Calculated properties

According to r2SCAN+rVV10, Ga_Pb (site 2 of 2) in Pb3SSe2 (C2/m) (sublattice concentration 1/15) has a calculated largest E_g near the Fermi energy of 0.330 eV and a calculated E_gap (HOMO-LUMO) of 0.000 eV.
According to GGA-PBE, In_Ge in GeSiO4 (Cmmm) (+1.6% biaxial strain in the (001) plane ({001} in the parent tetragonal cell), 1/4 doping) (remark: doubtful) has a substitution energy of 2.95 eV.
At the GGA-PBE level, Zn substituting for Au in Au (I4/mmm) (under +1.6% of biaxial strain in the (001) plane, 1 in 27) (remark: doubtful: the k-mesh, or the interpolation on it, may be too coarse) shows a density of states N(E) averaged over approximately E_F ± 0.4 eV of 0.285 states/eV per atom.
At the PBE0@PBE level, Mg6SeTe5(10-10) (P-3m1) (3.6 Å thick) shows a calculated electronic band gap of 1.95 eV.
According to GGA-PBE, SrPbRuFeO6 (F-43m) has a calculated electronic band gap of 0.00 eV.
At the r2SCAN+D3(BJ) level, In_Ga^× in InGaSSe (P-6m2) (32 atoms/cell) shows a calculated largest E_g near the Fermi energy of 1.229 eV and a calculated E_gap (HOMO-LUMO) of 1.229 eV.
According to PET-OMat-S (machine-learned potential), Hf2Nb4B4C (C2) has a G_Hill of 133.4 GPa, an aggregate Young's modulus Y (VRH) of 326.4 GPa, a highest zone-center phonon frequency of the computed cell of 661.5 cm-1 and an enthalpy of mixing ΔH_mix from the C2 end members Hf2Nb4C5 and Hf2Nb4B5 of -18.03 meV/atom.
At the GGA-PBEsol level, zinc-blende CdSe(110) (13.2 Å thick) shows an EA of 4.71 eV. When CdSe (P63mc) is measured, the electron affinity is 4.95 eV (approximate value).
According to GGA-PBEsol, the (010) surface of CsGaSe3 (P21/c) (6.4 Å film) has a calculated electronic band gap of 2.01 eV. Measurements on bulk CsGaSe3 (monoclinic, one-dimensional chains with diselenide units, P21/c) find a band gap of 2.17 eV (powder, UV/vis diffuse reflectance).
At the r²SCAN level, WGeSi(110) (I4mm) (11.5 Å thick) shows a work function φ of 4.29 eV.
According to PET-MAD-S 1.6+D3(BJ) (machine-learned potential), a sheet of BiSbTe3 (R3m) (3 layers) has a cleaving energy of 0.36 J/m^2.
At the PBE+D3(BJ) level, a neutral Se interstitial in Mg4P2Se (P4/mmm) (28-atom cell, from the pure elements) (remark: doubtful: it includes the strain energy of another functional's geometry) shows a ΔE_f of -2.76 eV.
According to HSE06@PBE, rhombohedral BiAlO3(11-20) (5.4 Å thick) has a calculated electronic band gap of 3.71 eV.
According to PET-OMat-S (machine-learned potential), Pd2Ni5 (C2/m) has a mean atomic volume of 12.2 Å3/atom.
At the r²SCAN level, Ti2CSn MAX phase (P6_3/mmc) ((0001) biaxial strain ε_∥ = +1.6%, ordered-cell indexing) shows a density of states N(E) averaged over approximately E_F ± 0.4 eV of 0.469 states/eV per atom.
At the GGA-PBE level, B2NP(11-20) (R3m) (7.3 Å thick) shows an IP of 5.05 eV.